## GeSiN$_{2}$O (Cm, monoclinic), under uniaxial strain of +1.2% in the [001] direction
DFT-PBEsol results
longest Si bond length in the first coordination shell: 1.745 Å
strain averaged over the two transverse directions: -0.132 %

## Zn$_{3}$Cd$_{2}$SeTe$_{4}$ (R3m, rhombohedral), 1 GPa
DFT-r2SCAN results
relative change in volume ΔV/V$_{0}$: -1.991 %

## tantalum tin oxide TaSnO$_{4}$ (Cmmm, orthorhombic), 3 GPa
DFT-PBEsol results
lattice parameter along the a axis: 6.764 Å
lattice constant b: 6.884 Å
length of lattice vector c: 3.093 Å
theoretical density: 8.386 g/cm³
avg. NN distance r$_{NN}$: 2.027 Å
average of the 6 shortest interatomic distances from the Ta site: 2.036 Å

## europium nickel germanide Eu$_{2}$Ni$_{3}$Ge$_{2}$ (Pmma, orthorhombic)
PBE+U results
magnetic moment: 2.06 μ_B/atom

## scandium aluminum gallium phosphide Sc$_{2}$AlGa$_{3}$P$_{6}$ (Cm, monoclinic), 1.5 GPa
PET-MAD-S 1.6 (machine-learned potential) results
volume: 18.1 Å^3/atom

## SnHfSiO6 (P2), +2% uniaxial strain along [010]
DFT-PBEsol results
volume: 20.0 Å^3/atom

## ordered NaMg$_{0.5}$Cd$_{0.5}$ (P6$_{3}$/mmc, hexagonal), +4.5% strain along [1$\bar{1}$00], no Poisson relaxation
DFT (LDA) results
computed electronic band gap: 0.00 eV

## Cu2GaAlO4 (P-3m1)
GW (G0W0@PBEsol) results
computed electronic band gap: 2.55 eV
observed: CuAl0.5Ga0.5O2 (alloy, R-3m): band gap = 2.84 eV (optical absorption)

## platinum carbide Pt$_{4}$C (Pm$\bar{3}$m, cubic)
DFT (LDA) results
remark: doubtful: it includes the strain energy of another functional's geometry
enthalpy of formation: 0.53 eV/atom

## ordered W$_{0.5}$Mo$_{0.5}$Se$_{2}$, 2D form
DFT-PBE results
computed electronic band gap: 1.47 eV

## InAuAl2P4 (Pmm2), -2.4% uniaxial strain along [010]
GFN1-xTB (tight binding) results
volume: 22.4 Å^3/atom

## lanthanum yttrium aluminum oxide LaYAl$_{2}$O$_{6}$ (Fm$\bar{3}$m, cubic)
DFT-PBEsol results
computed minimum direct band gap: 3.048 eV

## PbGe$_{2}$SiO$_{8}$ (P3m1, trigonal)
DFT-PBEsol results
volume: 22.4 Å^3/atom

## NaHSeO$_{4}$ (P2$_{1}$/c, monoclinic), under uniaxial strain of -1.2% in the [001] direction
DFT-r2SCAN results
strain energy per atom: 0.327 meV per atom
applied uniaxial stress (σ > 0 for tension): -0.481 GPa

## Mg2TiSiO6 (R3)
DFT-r2SCAN results
m$_{e}$*: 2.43 m_e

## ordered MoS$_{1.5}$Se$_{0.5}$ (P3m1, trigonal)
rev-vdW-DF2 results
volume: 18.5 Å^3/atom

## barium tantalum oxide BaTaO$_{3}$ (Pm$\bar{3}$m, cubic)
CHGNet 0.3.0 (machine-learned potential) results
Hill shear modulus: 45.52 GPa
E$_{Hill}$: 123.4 GPa
elastic modulus C$_{11}$: 224.0 GPa
elastic modulus C$_{12}$: 100.8 GPa
elastic modulus C$_{44}$: 37.10 GPa
ν$_{VRH}$: 0.355

## PdPtCo2O4 (C2/m)
PET-OMat-S (machine-learned potential) results
remark: without LO-TO splitting
ω$_{max}$(Γ): 695 1/cm

## ordered In$_{0.75}$Al$_{0.25}$N (Pm, monoclinic), +1.5% isotropic strain within the (100) plane
PBE0@PBE results
computed minimum direct band gap: 1.951 eV

## Ru2CoNi2Si10 (R3m)
SCAN results
remark: doubtful: it includes the strain energy of another functional's geometry
enthalpy of formation: -0.36 eV/atom

## YGa2AlP4 (Pm)
WC results
computed electronic band gap: 0.86 eV

## NaBiF2Cl2 (P4mm)
SevenNet-l3i5 (machine-learned potential) results
enthalpy of formation: -1.91 eV/atom

## MoTiIrAl$_{6}$ intermetallic (P2, monoclinic), 7.5 GPa
DFT-r2SCAN results
volume: 14.4 Å^3/atom

## pyrochlore-type Zr$_{2}$La$_{2}$O$_{7}$, under uniaxial strain of +1% in the [111] direction
PET-OMat-S (machine-learned potential) results
strain energy per atom: 0.963 meV per atom
applied uniaxial stress (σ > 0 for tension): 2.116 GPa